Calculated properties

Compound & Space group & Case & Method & Calculated band gap E_g [eV] & expt. \\
\hline
AsMoPTa & No. 44 & under uniaxial strain of +1.5% in the [100] direction, other dimensions fixed & PBEsol & 0.00 & - \\
CoTa7 & No. 229 & - & HSE06 & 0.00 & - \\
AlGaMg6Pd2 & No. 25 & under uniaxial strain of +1% in the [010] direction, other dimensions fixed & HSE06 & 0.00 & - \\
As2Ba5OSe & No. 123 & at the lattice parameters of Ba5Sb2OSe & RS-DDH & 1.29 & - \\
Mn2GeSe4 & I-42m & -2.4% uniaxial strain along [001] & HSE06 & 2.06 & - \\
HgS4Zn3 & No. 156 & - & MN12-SX & 1.76 & - \\
Mg4SSe6TeZn4 & No. 8 & - & r2SCAN & 1.84 & - \\
B6As5Sb & Pm & - & HSE06 & 1.53 & - \\
Re2S7TeW2 & No. 6 & - & HSE06+D3(BJ) & 0.00 & - \\
Co8In3Mn4Zn & No. 221 & under biaxial strain of -1% in the (110) plane & PBEsol & 0.00 & - \\
ZnO2 (zinc peroxide) & No. 141 & - & TPSS & 0.00 & ZnO2 (Pa-3): band gap = 4.6 eV (nanostructure, optical absorption) \\
AlN8ScY6 & No. 10 & - & evGW@r2SCAN & 0.89 & - \\
Co2MnNi & No. 119 & - & HSE06 & 0.00 & - \\
B6Co21Mn2 & No. 225 & under biaxial strain of +1.5% in the (001) plane & r2SCAN & 0.00 & - \\
1T-tin(IV) selenide & No. 164 & ε_biax = +1.5% in the (10-10) plane, all other strains zero & HSE06+D3 & 1.39 & unstrained SnSe2 (P-3m1): band gap = 1.05 eV (approximate value) \\
3R-niobium disulphide & - & external pressure of 1 GPa & HSE06+D3(BJ) & 0.00 & NbS2 (phase not stated) at ambient pressure: band gap = 0 eV (a metal, no gap) \\
MnSe4Sn & No. 10 & 90° spiral magnetic order & HISS & 0.00 & - \\
Ag3GaSr & No. 107 & - & PBEsol & 0.00 & - \\
Ca2SrUO6 & R-3 & - & PBEsol & 2.33 & - \\
C6H12Se2 & No. 2 & external pressure of 2 GPa & HSE06+D3 & 2.59 & - \\
Hf3MoN3 & No. 160 & external pressure of 1.5 GPa & v2-sregTM & 0.00 & - \\
As2In5N2Sb & No. 8 & - & r2SCAN-L & 0.00 & - \\
Cu2LiMg3 & No. 123 & at the lattice parameters of Mg3LiAg2 & MN12-SX & 0.00 & - \\
Al6Cu3Ru & No. 156 & +1.2% [1-100]/[0001] shear strain & PBEsol & 0.00 & - \\